crystal & symmetry & case & method & remark & ionization potential [eV] & observed \\
\hline
magnesium selenate & I$\bar{4}$ & (100) slab, 10.8 Å slab & N12-SX & - & 9.8 & - \\
TlCdBr$_{3}$ & Pnma & (001) slab, 22.8 Å slab & PBEsol & - & 6.1 & - \\
MgMnF$_{4}$ & C2/c & (110) slab, 9.2 Å slab & HISS & - & 8.0 & - \\
Zr$_{2}$N$_{2}$O & I4/mmm & (101) slab, 3.8 Å slab & HSE06 & - & 5.8 & - \\
ordered W$_{0.5}$Mo$_{0.5}$S$_{2}$ & Pc & 2D sheet, N = 2 layers & MS-PBEl & - & 5.5 & - \\
ScBi$_{3}$Se$_{6}$ & P2$_{1}$/m & (010) slab, 4.0 Å slab & HISS+SOC & - & 6.2 & - \\
delafossite ScAgO2 & R-3m & (11-20) surface, 6.4 Å film & PBEsol & - & 4.8 & - \\
PtGaS & P2$_{1}$ & (100) slab, 11.0 Å slab & HSE06 & - & 5.4 & - \\
Ac2SiBr2 & P-3m1 & sheet, 3 layers & rVV10 & - & 4.8 & - \\
rubidium calcium chloride & R3c & (11$\bar{2}$0) slab, 7.5 Å slab & HSE06 & - & 7.9 & - \\
K2Mg2Si2O7 & P-31m & (10-10) surface, 13.2 Å film & LDA & - & 4.0 & - \\
HfSbTe & Immm & (100) slab, 3.8 Å slab & TM & - & 4.4 & - \\
NbSiC2 & Pmn21 & (100) surface, 6.3 Å film & r²SCAN+D3(BJ)-ATM & - & 4.3 & - \\
Al2S2Se & C2/m & sheet, 1 layer & LDA & doubtful & 6.0 & - \\
InGa$_{2}$As$_{3}$ & C2 & (100) slab, 12.3 Å slab & SG4 & - & 4.7 & - \\
MnSnS$_{4}$ & P2/m & 2D sheet, N = 3 layers & HSE06 & - & 6.4 & - \\
ScIn2AlN4 & I-4 & (100) surface, 9.6 Å film & r²SCAN+D3(BJ) & - & 5.4 & - \\
Pb$_{3}$CdS$_{2}$Se$_{2}$ & R$\bar{3}$m & (11$\bar{2}$0) slab, 8.3 Å slab & SCAN+rVV10 & - & 5.1 & - \\
TeSe$_{2}$ & - & 2D sheet & LDA & - & 5.9 & - \\
MgF2 & - & (110) film, about 10 Å thick, with Br for the outermost F & TASK & - & 5.2 & - \\
ordered Mg$_{0.2}$Cd$_{0.8}$S$_{0.6}$Se$_{0.4}$ & R3m & (11$\bar{2}$0) slab, 6.3 Å slab & r²SCAN+D3(BJ) & - & 6.0 & - \\
ScHfTaO$_{6}$ & P4$_{2}$nm & (100) slab, 7.2 Å slab & HSEsol & - & 8.8 & - \\
platinum disulfide & Pbca & 2D sheet, N = 2 layers & SCAN+rVV10 & - & 5.7 & - \\
CsTlTeSe$_{2}$ & C2/m & (010) slab, 8.1 Å slab & r2SCAN & - & 4.0 & - \\
K2NaGaAs2 & - & (010) film, about 7 Å thick, with Cs for the outermost K & r2SCAN & - & 1.5 & - \\
KScO2 & P63/mmc & (11-20) surface, 8.0 Å film & r2SCAN & - & 3.5 & - \\
Ac2SnAt2 & - & Ge substituting for Sn in a sheet, 1 in 7 & r2SCAN & - & 4.6 & - \\
ZnSi$_{2}$O$_{5}$ & Cmcm & (001) slab, 9.7 Å slab & PBEsol & - & 7.4 & - \\
HfSSe & P2$_{1}$/m & 2D sheet, N = 2 layers & HSEsol & - & 6.4 & - \\
SnI2 & C2/m & sheet, 1 layer & r²SCAN+rVV10 & - & 6.0 & SnI2 (C2/m): ionisation energy 5.64 eV (film, UPS) \\
In$_{2}$MnTeO$_{8}$ & Cmmm & (010) slab, 10.4 Å slab & HISS & - & 9.0 & - \\
K$_{3}$Cl$_{2}$I & P$\bar{3}$m1 & (11$\bar{2}$0) slab, 6.9 Å slab & PBEsol & - & 5.2 & - \\